DFT results

Sn2Mo2S7Se (space group P3m1, No. 156), +0.5% uniaxial strain along [11-20]
functional: PBE+D3(BJ)
cell length a: 3.368 Å
c: 24.11 Å
D_calc: 5.120 g/cc
mean nearest-neighbor separation: 2.514 Å
minimum distance from Mo to its nearest neighbors: 2.452 Å
longest Mo bond length in the first coordination shell: 2.459 Å

CoCu (space group Pmm2, No. 25)
functional: PBEsol
cell length a: 2.473 Å
b: 3.552 Å
c: 7.474 Å
D_calc: 9.296 g/cc
mean nearest-neighbor separation: 2.452 Å
minimum distance from Cu to its nearest neighbors: 2.428 Å

Hf2ZrTiSi4 (space group Pm, No. 6), +1.5% biaxial strain in the (001) plane
functional: r2SCAN
cell length a: 5.277 Å
b: 3.796 Å
c: 6.744 Å
D_calc: 7.478 g/cc
mean nearest-neighbor separation: 2.577 Å
minimum distance from Ti to its nearest neighbors: 2.636 Å

EuCrPb3 (space group Pbcm)
functional: PBE+U
cell length a: 13.41 Å
b: 6.777 Å
c: 6.501 Å

Mn2Fe2Pt11Ge5 (space group R-3m, No. 166)
functional: PBE
cell length a: 4.388 Å
c: 55.28 Å

L12 Ni3Fe (space group Pm-3m, No. 221)
functional: LDA
cell length a: 3.449 Å
D_calc: 9.388 g/cc
mean nearest-neighbor separation: 2.439 Å
experimental value: a = 3.54 Å (L1_2)

PdCo2NiO4 (space group P2/m, No. 10), -1.5% biaxial strain in the (100) plane
functional: PBE
cell length a: 4.963 Å
b: 2.801 Å
c: 5.928 Å
D_calc: 7.223 g/cc
mean nearest-neighbor separation: 1.875 Å
minimum distance from O to its nearest neighbors: 1.849 Å

AuBiTe2 (space group P3m1, No. 156)
functional: PBEsol
cell length a: 4.581 Å
c: 7.804 Å
D_calc: 7.739 g/cc
mean nearest-neighbor separation: 2.802 Å

cubic double perovskite BYNO, +2% biaxial strain in the (111) plane
functional: PBEsol
cell length a: 8.473 Å
D_calc: 6.037 g/cc
mean nearest-neighbor separation: 2.206 Å
minimum distance from Ba to its nearest neighbors: 2.915 Å
longest Ba bond length in the first coordination shell: 3.034 Å
strain perpendicular to the (111) plane: -1.650 %
experimental value: unstrained Ba2YNbO6 (Fm-3m): a = 8.436 Å, density 6.11 g/cm³

TiFeO4 (space group C222, No. 21), -1.5% uniaxial strain along [110]
functional: PBEsol
cell length a: 5.246 Å
b: 9.560 Å
c: 5.139 Å
D_calc: 4.322 g/cc
mean nearest-neighbor separation: 1.883 Å
minimum distance from Ti to its nearest neighbors: 1.904 Å

chalcopyrite silver gallium selenide
functional: PBEsol
cell length a: 5.917 Å
c: 11.11 Å
D_calc: 5.733 g/cc
mean nearest-neighbor separation: 2.470 Å
experimental value: a = 5.992, c = 10.883 Å (diffraction), density 5.7 g/cm³ (chalcopyrite, 298 K)

cubic CsPbBr3 (space group Pm-3m)
functional: PBE
cell length a: 6.010 Å
D_calc: 4.435 g/cc
mean nearest-neighbor separation: 3.254 Å
experimental value: a = 5.874 Å (perovskite, high-temperature form); CsPbBr3 (orthorhombic, Pnma): density 4.87 g/cm³ (300 K)

Li (lithium) (space group Im-3m, No. 229)
functional: PBE
cell length a: 3.429 Å
D_calc: 0.572 g/cc
mean nearest-neighbor separation: 2.969 Å
experimental value: a = 3.5 Å (bcc, 298 K), density 0.546 g/cm³ (293 K)

polar orthorhombic hafnium oxide (space group Pca21, No. 29), -1.5% biaxial strain in the (001) plane
functional: PBEsol
cell length a: 5.152 Å
b: 4.950 Å
c: 5.099 Å
D_calc: 10.75 g/cc
mean nearest-neighbor separation: 2.055 Å
minimum distance from O to its nearest neighbors: 2.025 Å
experimental value: unstrained HfO2 (tetragonal, P42/nmc): density 10 g/cm³ (high-temperature form)

ordered Ta0.8Nb0.2N (space group P-6m2, No. 187)
functional: r2SCAN
cell length a: 2.943 Å
c: 14.43 Å
D_calc: 13.60 g/cc
mean nearest-neighbor separation: 2.227 Å

ZnHgSeTe (space group Pmm2), +1.5% biaxial strain in the (001) plane
functional: PBE
cell length a: 4.420 Å
b: 4.472 Å
c: 6.128 Å
D_calc: 6.478 g/cc
mean nearest-neighbor separation: 2.633 Å
minimum distance from Te to its nearest neighbors: 2.679 Å

InTl2GaSe4 (space group P2/m, No. 10)
functional: PBEsol
cell length a: 6.813 Å
b: 3.911 Å
c: 7.488 Å
D_calc: 7.566 g/cc
mean nearest-neighbor separation: 2.794 Å
lattice parameter β (conventional cell): 90.00 °

MnFe2Ni (space group C2/m, No. 12), +1% biaxial strain in the (001) plane
functional: PBEsol
remark: doubtful
cell length a: 8.244 Å
b: 2.454 Å
c: 4.224 Å
D_calc: 8.905 g/cc
mean nearest-neighbor separation: 2.434 Å
minimum distance from Ni to its nearest neighbors: 2.442 Å

NbSiC2 (space group P3m1, No. 156)
functional: r2SCAN
cell length a: 3.224 Å
c: 10.93 Å
D_calc: 4.897 g/cc
mean nearest-neighbor separation: 1.963 Å
minimum distance from C to its nearest neighbors: 1.871 Å
longest C bond length in the first coordination shell: 2.179 Å

Sr2HfZrO6 (space group Fm-3m), at 10 GPa
functional: PBEsol
cell length a: 8.095 Å
D_calc: 6.773 g/cc
mean nearest-neighbor separation: 2.191 Å
minimum distance from Sr to its nearest neighbors: 2.862 Å
longest Sr bond length in the first coordination shell: 2.862 Å
ΔV/V_0: -5.132 %

Na2Li2TeSe3 (space group P3m1, No. 156)
functional: PBE
cell length a: 4.559 Å
c: 10.87 Å
D_calc: 3.603 g/cc
mean nearest-neighbor separation: 2.747 Å
minimum distance from Na to its nearest neighbors: 2.898 Å
longest Na bond length in the first coordination shell: 3.063 Å

B6N5P (space group Cm, No. 8), -1% biaxial strain in the (010) plane
functional: r2SCAN
cell length a: 9.891 Å
b: 2.663 Å
c: 6.356 Å
D_calc: 3.426 g/cc
mean nearest-neighbor separation: 1.588 Å
minimum distance from P to its nearest neighbors: 1.782 Å

KNO3 (potassium nitrate) (space group R3m, No. 160), +3% uniaxial strain along [1-100]
functional: PBE
cell length a: 5.634 Å
D_calc: 2.006 g/cc
mean nearest-neighbor separation: 1.586 Å
minimum distance from N to its nearest neighbors: 1.269 Å
longest N bond length in the first coordination shell: 1.273 Å
average strain perpendicular to the loading direction: -1.046 %
experimental value: unstrained KNO3 (Pnma): density 2.109 g/cm³ (specific gravity); unstrained KNO3 (R3m): a = 5.47, c = 8.992 Å (single crystal, 298 K, single-crystal X-ray diffraction)

Ta3AlC2 (space group P63/mmc, No. 194)
functional: PBEsol
cell length a: 3.073 Å
c: 19.13 Å
D_calc: 12.61 g/cc
mean nearest-neighbor separation: 2.290 Å
experimental value: a = 3.09, c = 19.16 Å, density 12.2 g/cm³ (theoretical density from lattice parameters)